Simulation summary

With RPBE+D3, we obtain for cubic antiperovskite Ca3PbO (at 1 GPa) a computed bandgap energy of 0.00 eV.
Calculations on monoclinic ordered ZnGa0.5In1.5O4 in Cm, #8 with mBJ yield a CBM effective mass of 0.31 mₑ.
Calculations on tetragonal ordered MgS0.5Se0.5 in P-4m2, #115 (-1.6% [001] uniaxial strain) with r²SCAN+D3(BJ) yield a computed lowest direct band-gap energy E_dir of 3.554 eV.
Calculations on a 2D slab of GeO with WC yield an E_vac − E_VBM of 5.55 eV.
With LDA, we obtain for trigonal SrNbSbS6 in P312, #149 a lattice constant a of 6.416 Å, a length of lattice vector c of 6.094 Å, a density of 3.781 g/cm3 and a ⟨d_NN⟩ of 2.488 Å.
Calculations on HfTiSi2O8 in I-4m2 with GGA-PBEsol yield a computed lowest direct band-gap energy E_dir of 2.784 eV.
Calculations on TlCu2TaS4 in Ama2 (-1.2% biaxial strain in the (001) plane) with GGA-PBEsol yield a longest center-to-vertex distance in the Tl coordination polyhedron of 3.151 Å and an ε_⊥ (normal to the (001) plane) of 0.269 %.
Measurements on unstrained Cu3Sn (Cmcm) find a volume of 14.28 Å³/atom (293 K, diffraction). Calculations on hexagonal Cu3Sn in P6_3/mmc, #194 (+3% [1-100] uniaxial strain) with LDA yield an atomic volume of 13.6 A^3/atom.
With GGA-PBE, we obtain for tetragonal SrFeO2 in P4/mmm, #123 (biaxially strained by +2.4% in the (001) plane) a net magnetization of 0.79 μB/atom.
As measured, HfSiO4 (I41/amd) has a volume of 10.73 Å³/atom (diffraction). With GGA-PBEsol, we obtain for rhombohedral HfSiO4 in R-3m, #166 an atomic volume of 9.2 A^3/atom.
With PET-OMat-S (machine-learned potential), we obtain for tetragonal NiRu in P4/mmm, #123 an atomic volume of 12.3 A^3/atom.
Calculations on trigonal Sb2AlNP2 in P3m1, #156 with LDA yield a density of states N(E) averaged over approximately E_F ± 0.2 eV of 0.281 states/eV per atom.
Calculations on tetragonal ScMnBC in P4mm, #99 with GGA-PBEsol yield a density of 4.779 g/cm3, a ⟨d_NN⟩ of 1.842 Å, a lattice constant a of 3.339 Å, a length of lattice vector c of 7.651 Å and an avg. NN distance at the Mn site (4 neighbors) of 2.101 Å.
Calculations on 3C-BaRuO3 (at 4 GPa) with MACE-MPA-0 (machine-learned potential) yield an isotropic aggregate V_P of 6.099 km s⁻¹, a S-wave velocity of the polycrystalline material of 3.035 km s⁻¹ and an elastic Debye temperature θ_D of 430.1 K.
With LDA, we obtain for rhombohedral PdNi in R-3m, #166 a lattice constant a of 2.630 Å, a length of lattice vector c of 12.39 Å, a density of 11.09 g/cm3 and a ⟨d_NN⟩ of 2.563 Å.
Calculations on monoclinic InNbO4 in C2/m, #12 with SCAN yield a computed bandgap energy of 4.06 eV.
Calculations on orthorhombic ordered Na0.5Li0.5AlS2 in C222_1, #20 with MACE-MPA-0 (machine-learned potential) yield a bulk modulus B_0 of 37 GPa.
Calculations on orthorhombic Hg2BeSTe2 in Imm2, #44 with GGA-PBEsol yield a density of 7.196 g/cm3, a ⟨d_NN⟩ of 2.522 Å, a lattice constant a of 4.132 Å, a unit-cell parameter b of 4.247 Å, a length of lattice vector c of 18.34 Å and an avg. NN distance at the Be site (4 neighbors) of 2.370 Å.
Calculations on Ni2CoAl in P3m1 (at 2.5 GPa) with PET-OMat-S (machine-learned potential) yield an atomic volume of 11.4 A^3/atom.
With GGA-PBE, we obtain for rhombohedral InAlO3 in R3c, #161 (remark: without LO-TO splitting) a highest Γ-point phonon frequency of 656 cm⁻¹.
Calculations on tetragonal ZnAl2Se4 in I-4, #82 (-1% [001] uniaxial strain) with r²SCAN yield a harmonic average of the effective mass of holes over crystal directions of 0.468 mₑ, an energy relative to the unstrained structure of 0.329 meV atom⁻¹ and a uniaxial stress (+ tensile, − compressive) of -0.433 GPa.
Calculations on monoclinic Si5C7 in Cm, #8 (biaxially strained by +0.5% in the (010) plane) with GFN1-xTB (tight binding) yield a density of states N(E) averaged over approximately E_F ± 0.4 eV of 0.120 states/eV per atom.
Calculations on trigonal CdZn5S5Se in P3m1, #156 (biaxially strained by +1% in the (11-20) plane) with GGA-PBE yield an atomic volume of 21.9 A^3/atom.
With revPBE, we obtain for rhombohedral ordered Ge0.5Si0.5CrS3 in R3, #146 (remark: not the ground state) a harmonic average of the effective mass of holes over crystal directions of 2.190 mₑ and a maximum local spin moment of 2.768 μ_B.
Calculations on BaTiO2S in Pmm2 (-2.4% biaxial strain in the (010) plane) with GGA-PBE yield an atomic volume of 17.5 A^3/atom.
With AM05, we obtain for tetragonal Nb4Pd3P8 in P-4m2, #115 (at 3 GPa) a density of states N(E) averaged over approximately E_F ± 0.4 eV of 0.405 states/eV per atom.
With GFN1-xTB (tight binding), we obtain for trigonal WSSe in P3m1, #156 an atomic volume of 17.9 A^3/atom.
Calculations on monoclinic ordered Ga0.25Al0.75P0.25As0.75 in Pm, #6 with GGA-PBEsol yield an atomic volume of 22.2 A^3/atom.
Experimentally, unstrained CeO2 (Fm-3m) has a volume of 13.19 Å³/atom (295 K, diffraction). Calculations on ceria (CeO2) in Fm-3m, #225 (biaxially strained by +1.5% in the (111) plane) with LAK yield an atomic volume of 14.0 A^3/atom.
With MACE-MPA-0 (machine-learned potential), we obtain for Co2Ni3Si10 in R-3m (-1.6% biaxial strain in the (0001) plane) an energy relative to the unstrained structure of 6.613 meV atom⁻¹ and an average in-plane stress (tensile positive) of -5.025 GPa.
With AM05, we obtain for rhombohedral BiRuFe2O6 in R3, #146 a net magnetization of 0.10 μB/atom.
With HSE06@PBE, we obtain for a sheet of WMoTe4 a computed bandgap energy of 1.53 eV.